Calculated properties

Task: estimate the LDA result for Sr<sub>6</sub>AlFeO<sub>2</sub> in #225.
Answer: calculated band gap 0.00 eV

Measurements on unstrained AgAlTe2 (I-42d) find a band gap of 2.3 eV.
Task: estimate the LDA result for AgAlTe<sub>2</sub> in #31 ((100) biaxial strain, ε = -0.8%).
Answer: calculated band gap 0.00 eV

Q: What does PBEsol give for NbAgGa<sub>2</sub> in #123?
A: The calculated band gap is 0.00 eV.

Task: estimate the ωB97X result for CsSnTeS<sub>2</sub> in #1.
Answer: calculated band gap 6.39 eV

Task: estimate the PBEsol+SOC result for Ni<sub>7</sub>Cu in #225.
Answer: calculated band gap 0.00 eV

Task: estimate the HSE06 result for SnPbSe4O12 in P-1.
Answer: calculated band gap 3.41 eV

Q: What does PBEsol give for GeHf<sub>3</sub>C<sub>3</sub>Sn in #38?
A: The calculated band gap is 0.00 eV.

In the lab, unstrained NbN (phase not stated) shows a band gap of 0 eV (a metal, no gap).
Task: estimate the HSE06 result for WC-type NbN in #187 (under +3.6% shear between [11-20] and [0001]).
Answer: calculated band gap 0.00 eV

Q: What does HSEsol give for HfTi<sub>5</sub>W<sub>2</sub>Zn<sub>4</sub> in #139?
A: The calculated band gap is 0.00 eV.

Q: What does HSE06 give for AlGaS<sub>2</sub>Se in #8?
A: The calculated band gap is 2.01 eV.

Task: estimate the HISS result for LaAl<sub>2</sub>Si<sub>2</sub> in #164 ((0001) biaxial strain, ε = +3%).
Answer: calculated band gap 0.00 eV

Q: What does HSE06 give for In<sub>2</sub>Al<sub>2</sub>P<sub>3</sub>As in #115 (+3% [110] uniaxial strain)?
A: The calculated band gap is 1.80 eV.

Q: What does HSE06 give for MgCd<sub>2</sub>O<sub>3</sub> in #71 (lattice parameters set to MgZn<sub>2</sub>O<sub>3</sub> values)?
A: The calculated band gap is 2.46 eV.

Task: estimate the PBEsol result for YAlV<sub>2</sub>O<sub>8</sub> in #82.
Answer: calculated band gap 2.09 eV

Q: What does HSE12+SOC give for Ti<sub>3</sub>ZrC<sub>4</sub> in #187?
A: The calculated band gap is 0.00 eV.

Q: What does HISS give for TaSn in #139?
A: The calculated band gap is 0.00 eV.

Experiment gives unstrained MoGe2 (phase not stated) a band gap of 0 eV (metallic, no gap).
Task: estimate the HSEsol result for β-MoGe<sub>2</sub> (+1.6% [001] uniaxial strain).
Answer: calculated band gap 0.00 eV

In the lab, PdTe (NiAs type, P63/mmc) shows a band gap of 0 eV (a metal, no gap).
Q: What does PBEsol give for PdTe in #131?
A: The calculated band gap is 0.00 eV.

Task: estimate the HSE06 result for Sc<sub>6</sub>TeS<sub>12</sub> in #148 (remark: doubtful).
Answer: calculated band gap 0.44 eV

Q: What does r2SCAN+D4 give for MgZnS<sub>2</sub> in #156?
A: The calculated band gap is 3.06 eV.

Q: What does HSE06 give for Sc4SbS4 in I4/m?
A: The calculated band gap is 0.00 eV.

Task: estimate the DD-RSH-CAM result for Ti<sub>2</sub>Ge<sub>3</sub>C<sub>5</sub> in #160 (lattice parameters set to Ti<sub>2</sub>Si<sub>3</sub>C<sub>5</sub> values).
Answer: calculated band gap 1.44 eV

Measurements on Zn2GeO4 (R-3) find a band gap of 4.68 eV.
Q: What does LDA give for Zn2GeO4 in Imma?
A: The calculated band gap is 1.26 eV.

Task: estimate the HSE06 result for SrO<sub>2</sub> in #63 (+2.25% axial strain along [001] at fixed cross-section).
Answer: calculated band gap 4.39 eV

Task: estimate the B3LYP result for BeCdSe<sub>2</sub> in #33.
Answer: calculated band gap 3.22 eV

Q: What does HSE06 give for CaMgLa2 in Pmm2?
A: The calculated band gap is 0.00 eV.

Task: estimate the HSE06 result for BaCa<sub>3</sub>S<sub>4</sub> in #65.
Answer: calculated band gap 3.18 eV

Task: estimate the HSEsol+SOC result for BaCaIr<sub>2</sub>Ge<sub>6</sub> in #38 (pressurized to 6 GPa).
Answer: calculated band gap 0.00 eV

In experiments on In2O3 (Ia-3), the band gap is 2.8 eV (indirect).
Q: What does evGW0@PBEsol give for In<sub>2</sub>O<sub>3</sub> in #148?
A: The calculated band gap is 2.47 eV.

Q: What does r2SCAN give for TaAgPtPd in I-4m2?
A: The calculated band gap is 0.00 eV.

Task: estimate the r2SCAN+rVV10 result for ScGeSe3 in Cmc21 (+0.5% biaxial strain in the (010) plane).
Answer: calculated band gap 0.00 eV

Q: What does HSE06 give for GeSiO4 in P2221 (on the lattice of SnSiO4)?
A: The calculated band gap is 5.62 eV.